First-principles data

1. CrB-type VB in Cmcm: r2SCAN meta-GGA near-Fermi-level density of states (DOS, window half-width ≈ 0.2 eV) 0.274 states/eV per atom, average vF 4.117 10⁵ m/s, intraband plasma frequency ωp (isotropic average) 4.184 eV, mean ρ0 × λ over crystal directions 13.12 10⁻¹⁶ Ω m²
2. Br4 K2 Pd1 in #123, +1% axial strain in the [001] direction: WC me* 0.78 m_0
3. As2 Ca1 Zn2 in #164: WC calculated energy gap 0.40 eV
4. In1 Pt3 in #221, fixed Ag₃In cell: PET-OMAD-S (machine-learned potential) bulk modulus 115 GPa
5. 3C-SiC in #216, +3% axial strain in the [111] direction: DFT (PBEsol) Hill shear modulus 181.8 GPa, Hill-averaged Young's modulus 418.9 GPa, elastic strain energy 14.66 meV/atom, axial stress under uniaxial loading (tensile positive) 15.13 GPa, Poisson's ratio (Hill) 0.152; vs experiment: unstrained SiC (F-43m): Young's modulus 450 GPa (polycrystal, CVD, average of commercial grades); unstrained SiC (cubic, F-43m): Poisson's ratio 0.181 (293 K, polycrystal average from single-crystal data); unstrained SiC (β, ZnS type, F-43m): shear modulus 168 GPa
6. wurtzite AlN in #186, -2.25% biaxial (0001) strain at constant perpendicular cell length: PW91 hole effective mass (harmonic mean over directions) 0.807 m_0
7. Co1 Ge1 in #221: DFT-LDA bulk modulus 183 GPa
8. wurtzite InN in P63mc, +4.5% biaxial strain in the (0001) plane: DFT (PBEsol) Hill shear modulus 52.36 GPa, Hill-averaged Young's modulus 134.1 GPa, c11 180.3 GPa, c12 68.01 GPa, c13 70.79 GPa, c33 143.2 GPa; vs experiment: InN (P63mc): C11 225 GPa (film, grazing-incidence inelastic x-ray scattering), C13 108 GPa (film, grazing-incidence inelastic x-ray scattering), C33 265 GPa (film, grazing-incidence inelastic x-ray scattering); unstrained InN (P63mc): C12 104 GPa (298 K)
9. ordered In₀.₅Ga₀.₅N in #115, +1% (110) biaxial strain: DFT (PBEsol) calculated energy gap 0.23 eV; vs experiment: In0.5Ga0.5N (alloy, wurtzite, P63mc): band gap 1.75 eV (film, 295 K, optical absorption)
10. Nb₂GaC MAX phase in #194: PET-OMat-S (machine-learned potential) V/N 14.8 Å^3/atom
11. Cu1 Ni1 in #166, fixed PtCu cell: WC (remark: doubtful) magnetic moment per atom 0.17 μB/atom
12. zinc blende BP in #216, under an applied pressure of 8 GPa: TPSS me* 0.31 m_0; vs experiment: BP (zincblende, F-43m) at ambient pressure: electron mass 0.67 m_e (300 K)